First-principles data

Formula	Space group	System	Theory	Remark	Result	experiment
LuNi2Al3	P6/mmm, hexagonal	(11-21) surface plane, NSP calculation	r²SCAN	-	workfunction 4.26 eV	-
SnSe2	I-42d, tetragonal	-	HSE	-	theoretical minimum direct band gap 2.02 eV; theoretical energy gap including spin-orbit interaction 1.93 eV	SnSe2 (CdI2 type, P-3m1): smallest direct gap 1.62 eV (single crystal, 300 K, forbidden direct transitions, optical absorption edge); SnSe2 (P-3m1): band gap 1.23 eV (piezoreflectance and absorption)
NdNiSi2	Cmcm	(001) surface, no spin	r²SCAN	-	workfunction 3.94 eV	-
MgCdTe2	P-4m2	(112) surface	r2SCAN+rVV10	-	VBM depth below vacuum 5.84 eV	-
Ge15Si8	Pm-3n, cubic	-	HSE	-	theoretical E_g 2.19 eV	-
Rb2PtTeO5	P21/m, monoclinic	-	HSE	-	theoretical E_g 2.89 eV	-
Sr8O7(O2)	Immm, orthorhombic	-	r²SCAN	-	magnetic moment 0.00 Bohr magnetons per atom	-
Sr2La2Bi3	I213, cubic	-	r2SCAN+rVV10	-	crystallographic density D_x 7.23 g/cc; decomposition energy (negative if stable) 30 meV per atom; cohesive energy per atom 4.01 eV/atom; electronic DOS g(E_F) 0.54 per eV per atom	-
V2W2O11	Pbam, orthorhombic	-	r²SCAN	-	surface area fraction of the dominant form on the equilibrium crystal shape 52 %; flatness of the Wulff polyhedron 1.05; degree of sphericity of the equilibrium crystal habit 0.83	-
InSBr	R3m, rhombohedral	-	HSE06+D3	-	heat of formation -0.76 eV/atom	-
Cr2Ge3O12	P21/c, monoclinic	-	HSE	-	theoretical minimum direct band gap 1.83 eV; theoretical energy gap including spin-orbit interaction 1.71 eV	-
KYPt2	Pmmn, orthorhombic	(001) surface plane	r²SCAN	-	VBM depth below vacuum 1.97 eV	-
CuGaAl	R-3m, rhombohedral	-	r²SCAN	-	cell volume per atom 15.7 Å³/atom	-
Ba3CrN3	P63/m, hexagonal	(10-11) surface plane, NSP calculation	r²SCAN	-	workfunction 2.11 eV	-
Be5CN2	I-4m2, tetragonal	neutral nitrogen vacancy, N-rich regime	r²SCAN	-	ΔE_f 5.20 eV	-
In8As7NS32	P-4	-	r2SCAN+rVV10	-	heat of formation -0.23 eV/atom	-
CoTeSe	P21/c, monoclinic	-	r²SCAN	-	shear modulus G 47 GPa; Young's modulus 120 GPa	-
Rb2MgSiS4	Fddd, orthorhombic	-	HSE	-	magnetic moment 0.00 Bohr magnetons per atom	-
Ba2Si2Te	Fd-3m	(311) surface	r²SCAN	-	VBM depth below vacuum 3.84 eV	-
SrCaI4	P212121, orthorhombic	-	r2SCAN+rVV10	-	cell volume per atom 39.1 Å³/atom	-
La32BTe23	I-4	(211) surface	r2SCAN+rVV10	-	γ_surf 0.93 J/m^2	-
HfTi2C2	R-3m, rhombohedral	(01-18) surface plane	r²SCAN	-	workfunction 3.51 eV	-
Zr(TeO3)2	P21/c, monoclinic	-	r²SCAN	-	theoretical E_g 4.13 eV	-
Zr2Ru5Ga2	Cmcm, orthorhombic	(191) surface plane	r²SCAN	on (191), next to Ru and Zr	r2SCAN N2(g) dissociative chemisorption barrier 0.22 eV; r²SCAN barrier height ΔE‡ for dissociating adsorbed N2 1.70 eV; r²SCAN transition state energy for dissociative chemisorption of N2 0.22 eV; r2SCAN dissociative adsorption energy of N2 (adjacent fragments) -1.33 eV	-
In2CrTe4	C2, monoclinic	-	r²SCAN	the magnetic order is undecided	magnetic moment 0.00 Bohr magnetons per atom	-
Nb2O3(SO4)2	R32, rhombohedral	-	r2SCAN+rVV10	-	heat of formation -2.10 eV/atom	-
Sc6Ni3Zn2	I4/mmm, tetragonal	-	r²SCAN	-	bulk modulus 92 GPa	-
Dy14In2O23(O2)	P1, triclinic	-	r²SCAN	4f moments left out	magnetic moment 0.00 Bohr magnetons per atom	-
Sc6RuTe2	P-62m	-	r2SCAN+rVV10	-	magnetic moment 0.00 Bohr magnetons per atom	-
Mn2Ni3Ga	P63/mmc, hexagonal	(11-23) surface plane	r²SCAN	-	γ_surf 1.98 J/m^2	-
Li2BeC6H3	P-3c1	-	r2SCAN+rVV10	-	heat of formation -0.07 eV/atom	-
NaLiGa2Te4	I-4, tetragonal	-	r2SCAN+rVV10	-	crystallographic density D_x 4.46 g/cc; decomposition energy (negative if stable) 31 meV per atom; cohesive energy per atom 3.04 eV/atom	-